Compound; Symmetry; Case; Method; Remark; Result; lab value
Co16MoFe; C2/m; -; DFT-PBEsol; -; "mean distance from Fe to its 12 nearest neighbours 2.479 Å; mean distance from Mo to its 12 nearest neighbours 2.506 Å"; -
BaFeN3; P-1; neutral N vacancy (site 1 of 3), 30-atom cell; mBEEF; doubtful; "density of states within about 0.4 eV of the Fermi level 0.274 states/eV per atom; spin polarisation near the Fermi level 17.19 %; net spin moment of the cell 4.914 μB; largest spin moment on one atom 1.917 μB"; -
ZnCo2Ge (110) surface; P4/mmm; thickness t = 10.0 Å; r²SCAN+rVV10; -; work function 4.94 eV; -
InZnAgTi; P4mm; -; r²SCAN+SOC; -; "density of states within about 0.2 eV of the Fermi level 0.510 states/eV per atom; mean Fermi velocity 4.253 10⁵ m/s"; -
Zr3SnO8; P-43m; -; DD-r²SCANH; -; "calculated widest gap near the Fermi level 6.424 eV; calculated gap between filled and empty levels 6.424 eV"; -
AgNiTi (110) surface; I4mm; thickness t = 8.9 Å; DFT (LDA); -; density of states within about 0.2 eV of the Fermi level 0.585 states/eV per atom; -
Hf3CN2; P-1; neutral N-on-C antisite, 24-atom cell; DFT-r2SCAN; -; density of states within about 0.4 eV of the Fermi level 0.258 states/eV per atom; -
Sn3Ge7Si6; Cm; P substituting for Ge (site 2 of 7), 1 in 14; DFT-HSE06; doubtful; density of states within about 0.4 eV of the Fermi level 0.142 states/eV per atom; -
B4AlSb2PAs2; Imm2; -; DFT-PBEsol; -; volume 16.5 Å³/atom; -
Be2C; Fm-3m; -; SG4; -; volume 6.7 Å³/atom; volume = 6.77 Å³/atom (diffraction)
ScNi4Au; F-43m; neutral Ni-on-Au antisite, 24-atom cell, from the pure elements; PET-OMat-S (machine-learned potential); -; formation energy 0.92 eV; -
L10 RhV; -; Ru atom occupying a vanadium lattice site, 1/16 substitution; DFT-r2SCAN; doubtful: the cells may be in different spin or electronic states, so their differences needn't come from the stated change; substitution energy 0.11 eV; -
PtSn2NbS8; P2/m; free-standing 2D crystal, 1-layer; r²SCAN+D3(BJ)+SOC; -; calculated band gap 0.00 eV; -
Hg2CdBeTe4; I-4; -; DFT-r2SCAN; -; "hole mass (harmonic mean over directions) 0.159 m_e; shear modulus (Hill average) 18.36 GPa; Young's modulus (Hill average) 48.41 GPa; energy of mixing from BeCd3Te4 and BeHg3Te4 in the I-42m structure 1.125 meV/atom; Poisson's ratio (Hill average) 0.318; longitudinal speed of sound in a polycrystal 3.190 km/s"; -
NbMoCuAl3; P63mc; -; revTPSS; -; density of states within about 0.4 eV of the Fermi level 0.369 states/eV per atom; -
GaCuNiSr; R3m; Zn atom occupying a Cu lattice site, 1/8 substitution; vdW-DF-cx; doubtful: it includes the strain energy of another functional's geometry; substitution energy -0.20 eV; -
CrAlSe3; Cmc21; sheet, 2 layers; r²SCAN+rVV10; -; net magnetic moment 0.60 μB/atom; -
Nb2ZrCN2; P-3m1; Ta atom occupying a Zr lattice site, 1/4 substitution; DFT-HSE06; -; substitution energy 1.89 eV; -
Y4GeBi2Te; P2/m; neutral Bi-site vacancy (site 1 of 2), 32 atoms per supercell; DFT (LDA); -; density of states within about 0.4 eV of the Fermi level 0.310 states/eV per atom; -
stannite GaCuZn2S4; -; -; HSE12s; -; calculated band gap 2.86 eV; -
YLa2Mg5; C2/m; Hf atom occupying an Y lattice site, 1/4 substitution; SCAN+rVV10; -; density of states within about 0.4 eV of the Fermi level 0.773 states/eV per atom; -
Pt6IrFe (100) surface; I4/mmm; thickness t = 5.8 Å; DFT-r2SCAN; -; "density of states within about 0.2 eV of the Fermi level 1.209 states/eV per atom; spin polarisation near the Fermi level 1.80 %; largest spin moment on one atom 3.588 μB"; -
Ni3Pd3Co; R3m; -; MACE-MPA-0 (machine-learned potential); -; volume 13.1 Å³/atom; -
FePt2; I4/mmm; (001) surface, 11.3 Å film; HSEsol; -; "density of states within about 0.2 eV of the Fermi level 0.428 states/eV per atom; spin polarisation near the Fermi level -32.70 %; largest spin moment on one atom 3.545 μB"; -
TaTi2ZrGe2; P4mm; -; DFT-HSE06; -; density of states within about 0.4 eV of the Fermi level 0.534 states/eV per atom; -
anorpiment (As2S3); P-1; Cd substituting for As (site 1 of 4), 1 in 16; rVV10; -; "lattice constant a 6.026 Å; lattice constant b 8.675 Å; lattice constant c 10.09 Å; mean distance from the doped site to its 3 nearest neighbours 2.514 Å; change in volume per atom -0.226 %"; -
MnPt7Ge2Bi2; I4/mmm; neutral N interstitial, 24-atom cell; WC; -; "density of states within about 0.4 eV of the Fermi level 0.480 states/eV per atom; spin polarisation near the Fermi level 13.85 %; net spin moment of the cell 8.052 μB; largest spin moment on one atom 3.798 μB"; -
SnMnY2O6; R3; neutral H interstitial, 40-atom supercell, elemental reference states; DFT-PBEsol; -; formation energy 1.22 eV; -
TaCoBaO5; C2/c; neutral Ba-site vacancy, 32 atoms per supercell; DFT-PBEsol; -; "density of states within about 0.4 eV of the Fermi level 0.317 states/eV per atom; spin polarisation near the Fermi level -88.61 %; net spin moment of the cell 18 μB; largest spin moment on one atom 2.835 μB"; -
Sr2AgBi; Fm-3m; (110) surface, 11.2 Å film; HSE12s; -; calculated band gap 0.17 eV; -
Al2Mo3C (001) surface; P4_132; thickness t = 5.1 Å; DFT-HSE06; -; work function 4.18 eV; -
MoRb2Br5I; I4mm; -; PBEsol+DMFT; -; "largest lasting moment of a d shell in the paramagnet 1.922 μB; largest instantaneous moment of a d shell 2.364 μB"; -